Q: What does HSE06 give for Au4AgSn3 (space group Pmm2) (+2% uniaxial strain along [001])?
A: The volume is 22.3 A^3/atom.

Task: estimate the PET-OMat-S (machine-learned potential) result for monoclinic Au2 Ca1 S1 Si1 Te3 (space group Cm, no. 8).
Answer: volume 29.3 A^3/atom

Q: What does rVV10 give for monoclinic Cd1 S4 Sb2 (space group C2/m, no. 12)?
A: The volume is 25.1 A^3/atom.

Task: estimate the LDA result for D03 Fe3Ga.
Answer: volume 10.9 A^3/atom
Experimentally, Fe3Ga (Pm-3m) has a volume of 12.67 Å³/atom (diffraction).

Q: What does MACE-MPA-0 (machine-learned potential) give for CsSrTlCl6 (space group P312)?
A: The volume is 41.2 A^3/atom.

Task: estimate the r2SCAN+rVV10 result for alpha-HgS (under uniaxial strain of -0.75% in the [0001] direction).
Answer: volume 24.0 A^3/atom
In the lab, unstrained HgS (P3221) shows a volume of 23.55 Å³/atom (diffraction).

Q: What does PET-OMat-S (machine-learned potential) give for TiRhIr2Al8 (space group P4/mmm)?
A: The volume is 17.9 A^3/atom.

Q: What does LDA give for MnNiIrSn (space group Pmmm)?
A: The volume is 13.9 A^3/atom.

Task: estimate the r2SCAN+SOC result for tetragonal Ir2 Nb1 (space group I4/mmm, no. 139).
Answer: volume 15.8 A^3/atom

Task: estimate the PBEsol result for trigonal Cl6 K1 Mg1 P1 (space group P312, no. 149) (biaxially strained by +1.2% in the (10-10) plane).
Answer: volume 27.3 A^3/atom

Task: estimate the r2SCAN result for tetragonal Ag1 La1 O1 Se1 (space group P4/nmm, no. 129) (under uniaxial strain of -2% in the [001] direction).
Answer: volume 19.9 A^3/atom

Q: What does PBEsol+U give for rhombohedral Mo1 O4 Sr1 (space group R-3m, no. 166)?
A: The volume is 11.9 A^3/atom.
As measured, Mo1 O4 Sr1 (I41/a) has a volume of 14.55 Å³/atom (diffraction).

Q: What does r2SCAN give for Ag2GeS2Te (space group Cmc21)?
A: The volume is 25.2 A^3/atom.

Task: estimate the HSE06 result for paramontroseite VO2 (space group Pnma) (+1% biaxial strain in the (001) plane).
Answer: volume 10.8 A^3/atom
When unstrained VO2 (Pnma) is measured, the volume is 11.21 Å³/atom (diffraction).

Q: What does TPSS give for orthorhombic In1 N2 Sc1 (space group Pmmn, no. 59)?
A: The volume is 12.2 A^3/atom.

Q: What does r2SCAN give for NiAuPb2 (space group P-3m1)?
A: The volume is 21.9 A^3/atom.

Task: estimate the LDA result for monoclinic Br1 H4 I1 Li1 Na1 O2 (space group Pm, no. 6).
Answer: volume 14.3 A^3/atom

Task: estimate the vdW-DF3-opt2 result for tetragonal Ca1 N1 Sn1 Y2 (space group P4/mmm, no. 123).
Answer: volume 21.8 A^3/atom

Q: What does r2SCAN give for orthorhombic Be1 Te2 Zn1 (space group Pmn2_1, no. 31)?
A: The volume is 25.5 A^3/atom.

Task: estimate the rev-vdW-DF2 result for trigonal Mo2 S1 Se2 Te1 (space group P3m1, no. 156).
Answer: volume 20.9 A^3/atom

Q: What does optB88-vdW give for orthorhombic Hf1 Mg1 N2 (space group Pnma, no. 62)?
A: The volume is 13.3 A^3/atom.

Task: estimate the r2SCAN result for V2CSn MAX phase (space group P6_3/mmc, no. 194).
Answer: volume 13.5 A^3/atom

Task: estimate the PET-OMAD-S (machine-learned potential) result for orthorhombic Hg1 Se4 Te1 Zn4 (space group Imm2, no. 44).
Answer: volume 24.7 A^3/atom

Task: estimate the PET-OMAD-S (machine-learned potential) result for tetragonal Ge1 Mo1 (space group P4/nmm, no. 129).
Answer: volume 14.9 A^3/atom

Q: What does PBEsol give for tetragonal Ni2 Si2 Zr1 (space group I4/mmm, no. 139)?
A: The volume is 13.4 A^3/atom.
In experiments on it, the volume is 13.61 Å³/atom (diffraction).

Task: estimate the r2SCAN+rVV10 result for trigonal S3 Te1 Ti2 (space group P3m1, no. 156).
Answer: volume 21.2 A^3/atom

Q: What does PBEsol give for V2Al (space group Cmcm) (at 3 GPa)?
A: The volume is 13.4 A^3/atom.

Task: estimate the LDA result for rhombohedral Bi1 Li1 S2 (space group R-3m, no. 166).
Answer: volume 20.2 A^3/atom

Task: estimate the OFR2 result for TiAu5 (space group P-62m).
Answer: volume 16.8 A^3/atom

Task: estimate the LDA result for rhombohedral Al2 As1 Sb1 (space group R-3m, no. 166).
Answer: volume 20.1 A^3/atom

Q: What does PET-OMat-S (machine-learned potential) give for Ta2W2Ir (space group I4/mmm)?
A: The volume is 16.7 A^3/atom.

Q: What does r2SCAN give for Zr2Ta3Nb3O12 (space group P1)?
A: The volume is 14.0 A^3/atom.